Crystal  Space group  Case  Method  Remark  Result  observed
wurtzite BP  P63mc  +1% biaxial strain in the (0001) plane  GFN1-xTB (tight binding)  -  orientationally averaged effective hole mass (harmonic average) 0.285 m0; strain energy E_s 3.121 meV atom⁻¹; average of the two in-plane principal stresses (tension taken as positive) 4.102 GPa  -
niobium iron antimonide half-Heusler  -  [001]–[110] shear strain: +2.25%  B3LYP  -  calculated band gap 1.6 eV  unstrained NbFeSb (F-43m): band gap 0.51 eV (at an unstated temperature, from high-temperature transport measurements)
tetragonal RbLaAu4O8  No. 82  ε_biax = -3.6% in the (001) plane, all other strains zero  DFT (PBEsol)  -  average nearest-neighbour interatomic distance 2.066 Å; shortest Au–X distance (X in the first shell) 1.979 Å; d_max from Au to its first coordination shell 1.992 Å  -
trigonal HfTa3C2N2  No. 156  -1.6% [0001] uniaxial strain  DFT (PBE)  -  near-Fermi-level density of states (DOS, window half-width ≈ 0.2 eV) 0.401 states/eV per atom; strain energy E_s 4.395 meV atom⁻¹; uniaxial tensile stress (negative in compression) -8.150 GPa  -
tetragonal Ba2TiSnO6  No. 123  -  DFT (PBEsol)  -  ΔH_f -2.7 eV per atom  -
HfTi3O8  Cmmm  +1.5% uniaxial strain along [010]  HSEsol  -  calculated smallest valence-to-conduction band gap at the same k-point 3.559 eV  -
trigonal AsVS2Se2  No. 156  -  PBE+D3(BJ)  -  ΔH_f -0.3 eV per atom  -
delta-tungsten mononitride  -  -  PW91  -  near-Fermi-level density of states (DOS, window half-width ≈ 0.2 eV) 0.518 states/eV per atom; mean Fermi velocity ⟨v_F⟩ 6.973 10⁵ m/s  -
monoclinic Cd6Se3TeS2  No. 3  -  PET-OMat-S (machine-learned potential)  -  ΔH_f -0.5 eV per atom  -
rhombohedral ReSSe  No. 160  in the WSSe lattice  PBE+D3(BJ)  -  average nearest-neighbour interatomic distance 2.439 Å; average distance from the Re site to its 6 nearest neighbors 2.471 Å  -
monoclinic Hf3SiO8  No. 12  +1% equibiaxial strain in (010)  DFT (PBE)  -  calculated smallest valence-to-conduction band gap at the same k-point 2.713 eV  -
HfSnS3O  Cm  +3.6% uniaxial strain along [010]  r2SCAN meta-GGA  -  lattice parameter along the a axis 8.095 Å; lattice parameter b 8.783 Å; c lattice constant 7.225 Å; D_calc 5.312 g/cm³; average nearest-neighbour interatomic distance 2.241 Å; shortest Hf–X distance (X in the first shell) 1.921 Å  -
monoclinic vanadium(III) oxyfluoride  No. 14  -  DFT (PBEsol)  -  lattice parameter along the a axis 5.065 Å; lattice parameter b 4.837 Å; c lattice constant 4.987 Å; D_calc 4.769 g/cm³; average nearest-neighbour interatomic distance 2.012 Å; angle β between the conventional lattice vectors a and c 101.6 degrees  VOF (rutile, P42/mnm): density 4.46 g/cm³ (directly observed density)
HfVNi2  P4/mmm  -  DFT (PBEsol)  without LO-TO splitting  ω_max(Γ) 235 1/cm  -
tetragonal CaCrF4  No. 140  ferromagnetic order  DFT (PBEsol)  -  ΔH_f -3.1 eV per atom  -
tetragonal GST-124  No. 119  -  DFT (PBE)  -  D_calc 6.093 g/cm³; average nearest-neighbour interatomic distance 3.020 Å; lattice parameter along the a axis 6.101 Å; c lattice constant 12.10 Å; average distance from the Sb site to its 6 nearest neighbors 3.057 Å  GeSb2Te4 (stable, layered, R-3m): density 6.467 g/cm³ (calculated from lattice parameters)
tetragonal As2O2BrI  No. 99  -  B3LYP  -  calculated smallest valence-to-conduction band gap at the same k-point 2.369 eV  -
tetragonal ZrTiCu2  No. 99  +1% equibiaxial strain in (001)  DFT (PBEsol)  -  V/N 15 Å³/atom  -
rhombohedral In3Al2As5  No. 160  -1% equibiaxial strain in (0001)  GFN1-xTB (tight binding)  -  V/N 25 Å³/atom  -
GaAlAs2  Ima2  -  DFT (PBEsol)  -  ΔH_f -0.4 eV per atom  -
orthorhombic Co3NiSi8  No. 65  -  DFT (PBE)  -  lattice parameter along the a axis 7.605 Å; lattice parameter b 10.74 Å; c lattice constant 3.790 Å; D_calc 4.939 g/cm³; average nearest-neighbour interatomic distance 2.313 Å; shortest Ni–X distance (X in the first shell) 2.342 Å  -
rhombohedral Li2Cr3NbO8  No. 166  -  DFT (PBE)  not the ground state  orientationally averaged effective hole mass (harmonic average) 2.244 m0; largest on-site spin moment 2.795 μB  -
orthorhombic InAl3P2As2  No. 25  -  DFT (PBE)  without LO-TO splitting  ω_max(Γ) 419 1/cm  -
orthorhombic SnGe3Te4  No. 65  -  r2SCAN meta-GGA  doubtful: it includes the strain energy of another functional's geometry  ΔH_f -0.1 eV per atom  -